- CuPt-ordered Ga0.5Al0.5As, at 1.5 GPa: PBEsol theoretical smallest direct gap 0.929 eV
- CNNbW (Pmm2): PW91 theoretical band gap 0.00 eV
- cubic niobium mononitride: PBE bulk modulus 309 GPa; vs expt.: bulk modulus = 292 GPa (single crystal, from measured single-crystal elastic constants)
- CdPbSe2 (R-3m), lattice fixed to that of PbHgSe2: r2SCAN mean distance to the nearest neighbour 2.936 Å, mean distance from the Cd site to its 6 nearest neighbours 2.888 Å
- CoPtSi4 (R-3m), at 16 GPa: PBEsol density of states within about 0.4 eV of the Fermi level 0.195 states/eV per atom
- MoSi2 (Fm-3m): PBEsol formation energy 0.29 eV per atom; vs expt.: MoSi2 (I4/mmm): formation enthalpy = -137 kJ/mol (give or take 0.016, at 298 K, by combustion calorimetry)
- CdCu4S5 (R3m): PBEsol formation energy -0.25 eV per atom
- PbAs2S4 (Pnma): HSE06@PBE theoretical band gap 1.40 eV
- aluminium tantalate (AlTaO4) (I-4m2): PBE0@PBE theoretical band gap 4.80 eV
- CrW2NbC4 (Pmm2): PBE formation energy -0.11 eV per atom
- tungsten sulfoselenide (WSeS), atomically thin sheet, uniaxial strain εxx = +1.5%, x ∥ shortest lattice vector: LAK hole mass (harmonic mean over directions) 0.413 m_e
- AgAuSe (Cmme): PBE hole mass (harmonic mean over directions) 0.654 m_e
- ε-cobalt monosilicide: GFN1-xTB (tight binding) volume 11.5 Å³ per atom
- silver tellurite (Ag2TeO3) (Pma2): MACE-MPA-0+D3(BJ) (machine-learned potential) formation energy -0.65 eV per atom
- LiNiAsO4 (Pnma): r2SCAN theoretical gap between filled and empty bands at the mesh's k-points, which can be wider than the band gap (0 if under 0.1 eV) 2.76 eV
- orthorhombic barium chloride (Pnma): r2SCAN+rVV10 (remark: doubtful: it includes the strain energy of another functional's geometry) formation energy -2.98 eV per atom; vs expt.: formation enthalpy = -859.8 kJ/mol (C23, 298 K)
- N3NbTa5 (Cm): LDA (remark: doubtful: it includes the strain energy of another functional's geometry) formation energy -1.34 eV per atom
- beta-AgLi (Pm-3m): PBE+D3(BJ) elastic constant C44 37.77 GPa, Poisson's ratio (Hill average) 0.353
- Mg3CdF8 (Cmcm): PBE volume 12.7 Å³ per atom
- AsSbSeTe2 (R3m): LDA formation energy -0.12 eV per atom
- InBNP (P-6m2): r2SCAN+D3(BJ) (remark: doubtful) hole mass (harmonic mean over directions) 0.288 m_e
- ordered Cd0.25Mg0.75O (P3m1), strained +3.6% in shear between [0001] and [11-20]: PBE hole mass (harmonic mean over directions) 1.211 m_e, energy relative to the unstrained cell 1.862 meV/atom, shear stress 1.241 GPa
- lanthanum scandate (LaScO3) (P3m1): PBE volume 14.2 Å³ per atom; vs expt.: LaScO3 (Pnma): volume = 13.31 Å³/atom (diffraction)
- Cd2SeTe (P3m1), -3% uniaxial strain along [1-100], other dimensions held: bond-order (force field) energy relative to the unstrained cell 5.190 meV/atom, uniaxial stress, positive in tension -1.926 GPa
- RuFe (Pm-3m): PBE magnetic moment 1.49 μB per atom
- AgAuLa (P-6m2): LDA density of states within about 0.2 eV of the Fermi level 0.802 states/eV per atom, mean Fermi velocity 4.472 10⁵ m/s
- RuCoPtIr (P4mm), on the lattice of RuCoPtNi: WC (remark: doubtful) magnetic moment 0.33 μB per atom
- ordered GaSe0.5S0.5 (P-6m2): PET-OMAD-S+D3(BJ) (machine-learned potential) formation energy -0.62 eV per atom
- AlBiO3 (R-3), +1.2% biaxial strain parallel to (0001): PBE+D3(BJ) (remark: doubtful: the reference from which the result counts may be unsound) strain normal to the (0001) plane -3.586 %
- Mg4CuSe5 (I4/mmm), +1.5% biaxial strain in the (001) plane, other dimensions held: PBEsol mean distance to the nearest neighbour 2.648 Å, shortest distance from Cu to its first shell of neighbours 2.560 Å, longest distance from Cu to its first shell of neighbours 2.729 Å
- FeRh2Sn (Fm-3m): PBEsol theoretical band gap 0.00 eV
- TiAs (P63/mmc), +1% biaxial strain in the (0001) plane: LDA theoretical band gap 0.00 eV